{"compound": "Ta3NbAs4", "space_group": "C2", "method": "r2SCAN meta-GGA", "calculated density [g/cm3]": 11.14, "average nearest-neighbor distance [Å]": 2.614, "lattice constant a [Å]": 4.875, "b-axis length [Å]": 11.74, "lattice parameter c [Å]": 4.875, "conventional unit cell angle β [deg]": 90.08}
{"compound": "Zn5CdTe5Se", "space_group": "Cm", "method": "BLYP", "remark": "doubtful: it includes the strain energy of another functional's geometry", "E_form [eV/atom]": -0.54}
{"compound": "YZrO2", "space_group": "P4/mmm", "method": "MACE-MPA-0 (machine-learned potential)", "E_form [eV/atom]": -2.60}
{"compound": "Ca2H3Br", "space_group": "P-3m1", "method": "AFQMC", "cohesive energy (E_coh) [eV/atom]": 3.069}
{"compound": "Ag3Si", "space_group": "Cmmm", "method": "BEEF-vdW", "remark": "doubtful", "⟨vF⟩ [10⁵ m/s]": 9.163}
{"compound": "Br", "space_group": "Fmmm", "system": "at 2 GPa", "method": "rVV10", "cell volume per atom [Å^3/atom]": 29.6, "experimental value": "Br (Cmce) at ambient pressure: volume = 32.57 Å³/atom (123 K, diffraction)"}
{"compound": "AgCu2VSe4", "space_group": "P-42m", "method": "HSE06 hybrid DFT", "remark": "without LO-TO splitting", "highest phonon wavenumber at q = 0 (without LO–TO splitting) [1/cm]": 350}
{"compound": "Ni2CuGa", "space_group": "I-4m2", "system": "cell parameters taken from Ni2CuAl", "method": "r2SCAN meta-GGA", "ρ × λ (directional average) [10⁻¹⁶ Ω m²]": 8.479, "in-plane ρ0 × λ (⊥ c) [10⁻¹⁶ Ω m²]": 10.68, "ρ0λ along c [10⁻¹⁶ Ω m²]": 6.004}
{"compound": "Sc4RhIn", "space_group": "P4/mmm", "method": "HSE06 hybrid DFT", "net magnetic moment μ [μB per atom]": 0.44}
{"compound": "In2TaNbO8", "space_group": "P2", "system": "+1.5% equibiaxial strain in (010)", "method": "HSE06 hybrid DFT", "calculated direct gap Eg,dir [eV]": 5.017}
{"compound": "FePt4", "space_group": "I4/m", "method": "DFT (PBEsol)", "remark": "without LO-TO splitting", "highest phonon wavenumber at q = 0 (without LO–TO splitting) [1/cm]": 187}
{"compound": "Pb2CdS3", "space_group": "Immm", "method": "PET-MAD-S 1.6 (machine-learned potential)", "lowest optical phonon frequency at Γ (imaginary shown as negative) [1/cm]": 14.51}
{"compound": "NbW2VC4", "space_group": "Cmm2", "method": "HSE06 hybrid DFT", "cell volume per atom [Å^3/atom]": 10.3}
{"compound": "Ag2SO2", "space_group": "Fdd2", "method": "vdW-DF2", "remark": "doubtful: it relaxed to a cell whose proportions differ from the given one's by over 8%", "calculated energy band gap [eV]": 0.00}
{"compound": "LuCuO2", "space_group": "R-3m", "method": "r2SCAN meta-GGA", "calculated direct gap Eg,dir [eV]": 3.017}
{"compound": "Zr3CuPtNiAl3", "space_group": "P-6", "method": "r²SCAN+rVV10", "remark": "doubtful: the average over energy may be far from the value at the Fermi level itself, and can even change the other way", "electronic density of states near the Fermi level (within about 0.2 eV) [states/eV per atom]": 0.471}
{"compound": "BeCuP", "space_group": "P63mc", "method": "r2SCAN meta-GGA", "remark": "doubtful: the gap is so narrow that the bands may be crossed or inverted", "calculated direct gap Eg,dir [eV]": 1.491}
{"compound": "Ag2ZrF6", "space_group": "P-31m", "method": "QSGW", "calculated energy band gap [eV]": 7.30}
{"compound": "CdSe", "space_group": "P4_2/mnm", "method": "MACE-MPA-0 (machine-learned potential)", "cell volume per atom [Å^3/atom]": 31.6, "experimental value": "CdSe (P63mc): volume = 28.05 Å³/atom (diffraction)"}
{"compound": "Mg4CdSSe4", "space_group": "Imm2", "method": "r2SCAN meta-GGA", "directional harmonic mean hole mass ⟨1/mh*⟩⁻¹ [mₑ]": 0.551, "G_VRH [GPa]": 17.89, "Hill Young's modulus EH [GPa]": 48.18, "ν (Hill average)": 0.347, "polycrystalline P-wave velocity [km/s]": 4.625}
{"compound": "AlHCl", "space_group": "I4/mmm", "system": "cell parameters taken from InHCl", "method": "DD-r²SCANH", "calculated direct gap Eg,dir [eV]": 4.212}
{"compound": "Ga2AlPAs2", "space_group": "I-4m2", "system": "at 0.5 GPa", "method": "DFT (PBEsol)", "cell volume per atom [Å^3/atom]": 21.7}
{"compound": "SrRhGa", "space_group": "P4/nmm", "system": "+0.75% equibiaxial strain in (001)", "method": "OFR2", "electronic density of states near the Fermi level (within about 0.2 eV) [states/eV per atom]": 0.276, "E_strained − E_unstrained [meV per atom]": 0.486, "⟨σ∥⟩ (tension positive) [GPa]": 0.961}
{"compound": "normal spinel MgAl2O4", "system": "-1.6% equibiaxial strain in (111)", "method": "HSE06 hybrid DFT", "calculated energy band gap [eV]": 7.38}
{"compound": "ZrTe", "space_group": "P4/nmm", "method": "vdW-DF3-opt1", "cell volume per atom [Å^3/atom]": 24.5, "experimental value": "ZrTe (P-6m2): volume = 23.68 Å³/atom (diffraction)"}
{"compound": "zinc-blende CdO", "system": "at 6 GPa", "method": "HSE06 hybrid DFT", "calculated energy band gap [eV]": 1.01, "experimental value": "CdO (Fm-3m): optical gap = 2.29 eV (polycrystal, direct, Burstein-shifted, electron concentration 0.9 to 1.6e20 cm-3, photocurrent quantum yield spectra)"}
{"compound": "NbVSi", "space_group": "P4/nmm", "method": "MACE-MPA-0 (machine-learned potential)", "cell volume per atom [Å^3/atom]": 14.7}
{"compound": "Sc3AlO", "space_group": "Pmmm", "method": "r2SCAN meta-GGA", "ρ(300 K) [uOhm cm]": 29.6}
{"compound": "MgAgAl", "space_group": "Cmcm", "method": "EAM (force field)", "remark": "without LO-TO splitting", "highest phonon wavenumber at q = 0 (without LO–TO splitting) [1/cm]": 300}
{"compound": "LaAs2O4Br", "space_group": "P4/mmm", "method": "r2SCAN meta-GGA", "calculated energy band gap [eV]": 0.53}
{"compound": "Ga3Al3P2As4", "space_group": "P3m1", "method": "revM06", "calculated energy band gap [eV]": 3.21}
{"compound": "TaNbCr4C4N2", "space_group": "Imm2", "method": "r2SCAN meta-GGA", "cell volume per atom [Å^3/atom]": 9.2}